r2SCAN predicts that strontium copper oxide (SrCu2O3) (I41/amd) has a formation energy of -1.47 eV per atom.
HSE06 predicts that monoclinic copper monoxide has a calculated VBM–CBM gap of 2.60 eV.
r2SCAN+rVV10 predicts that MgGaAt5 (P-1) has a mass density of 6.67 g/cm³ and a formation energy ΔEcp relative to the most competing phases of 10 meV per atom.
r2SCAN gives the (100) surface of V6InSn (Amm2) a γ_surf of 1.84 J/m^2.
r2SCAN gives YVCo3 (Pmmn) (no spin) a V/N of 14.4 Å³/atom.
r2SCAN predicts that Mn2Co5Sn (P4/mmm) has a calculated VBM–CBM gap of 0.00 eV.
r2SCAN predicts that yttrium cobalt silicide (Y4CoSi2) (C2/m) has a formation energy of -0.56 eV per atom.
r2SCAN+rVV10 predicts that NbS4 (P-1) has a V/N of 21.5 Å³/atom.
r2SCAN gives manganese carbide (Mn7C) (P4/mmm) (remark: the magnetic order is undecided) a largest atomic magnetic moment of 4.35 Bohr magnetons, a magnetization of 0.00 T and an abs((N_↑ − N_↓)/(N_↑ + N_↓)) at EF of 0.00 %.
r2SCAN gives the (10-14) facet of Mn4Co intermetallic (R-3m) an E_vac − EF of 3.75 eV.
r2SCAN+U predicts that lithium copper vanadium fluoride (LiCuVF7) (C2/c) has a V/N of 13.3 Å³/atom.
r2SCAN predicts that the (10-13) facet of Hf2VRu3 intermetallic (P-3m1) has a γ_surf of 2.52 J/m^2.
r2SCAN gives rutile PtO2 (P42/mnm) a V/N of 10.9 Å³/atom.
r2SCAN gives the (01-12) facet of Ca4Y2Mn3Al9 intermetallic (P-3m1) a γ_surf of 1.18 J/m^2.
r2SCAN+rVV10 gives beryllium aluminum niobium nitride (Be2AlNbN4) (I-42m) a mass density of 4.10 g/cm³, a formation energy ΔEcp relative to the most competing phases of 101 meV per atom and an E_coh of 5.91 eV per atom.
r2SCAN predicts that La2O3 (P42/mcm) (no spin) has a V/N of 19.4 Å³/atom. In the lab, La2O3 (Ia-3) shows a volume of 18.62 Å³/atom (diffraction).
r2SCAN gives tantalum germanide (Ta5Ge) (P-4m2) a mass density of 15.46 g/cm³, a formation energy ΔEcp relative to the most competing phases of 73 meV per atom, an E_coh of 7.43 eV per atom and a density of states at the Fermi energy of 0.85 per eV per atom.
r2SCAN+rVV10 gives MgGeBi2 (P3m1) a V/N of 29.6 Å³/atom.
r2SCAN predicts that L10 CoNi (P4/mmm) has a formation energy of -0.01 eV per atom.
r2SCAN predicts that lead(II) titanate (P2/c) has a mass density of 5.90 g/cm³, a formation energy ΔEcp relative to the most competing phases of 52 meV per atom and an E_coh of 5.70 eV per atom. As measured, PbTiO3 (tetragonal, P4mm) has a density of 7.94 g/cm³ (calculated from crystal structure).
r2SCAN+rVV10 predicts that chromium tin telluride (Cr2SnTe5) (P3) (remark: the magnetic order is undecided) has a net spin moment of 0.72 μ_B/atom.
r2SCAN+rVV10 gives Pd2SeS (P42/mcm) (spin polarisation off) a V/N of 20.0 Å³/atom.
r2SCAN predicts that strontium niobium tungsten oxide (SrNbWO6) (P4/mmm) has a mass density of 6.33 g/cm³, an E_coh of 6.52 eV per atom and a density of states at the Fermi energy of 0.16 per eV per atom.
r2SCAN predicts that MgIn2GeN4 (I-42m) has a net spin moment of 0.00 μ_B/atom.
r2SCAN predicts that aluminum hafnium vanadium oxide (AlHfVO6) (P21/c) has a calculated VBM–CBM gap of 1.70 eV.
r2SCAN+U predicts that Mg2FeV4O2(PO4)4(OH)2 (P-1) has a bulk modulus B of 134 GPa.
r2SCAN predicts that RuIrSn6 intermetallic (C2221) has a formation energy of -0.12 eV per atom.
r2SCAN gives CoAg6Sn (Pmmn) a mass density of 9.66 g/cm³, a formation energy ΔEcp relative to the most competing phases of 34 meV per atom, an E_coh of 3.12 eV per atom and a density of states at the Fermi energy of 0.38 per eV per atom.
r2SCAN predicts that the (2 1 1) facet of strontium diiodide (Pbca) has an E_vac − E_VBM of 6.40 eV.
r2SCAN+rVV10 predicts that GeSbAsSe5 (Pnn2) has a V/N of 27.2 Å³/atom.
r2SCAN predicts that the (3 1 1) facet of nickel palladium antimonide (NiPd6Sb) (Fm-3m) has a γ_surf of 1.48 J/m^2.
r2SCAN+rVV10 gives B4CN4 (R-3c) a mass density of 2.31 g/cm³, a formation energy ΔEcp relative to the most competing phases of 60 meV per atom and an E_coh of 6.96 eV per atom.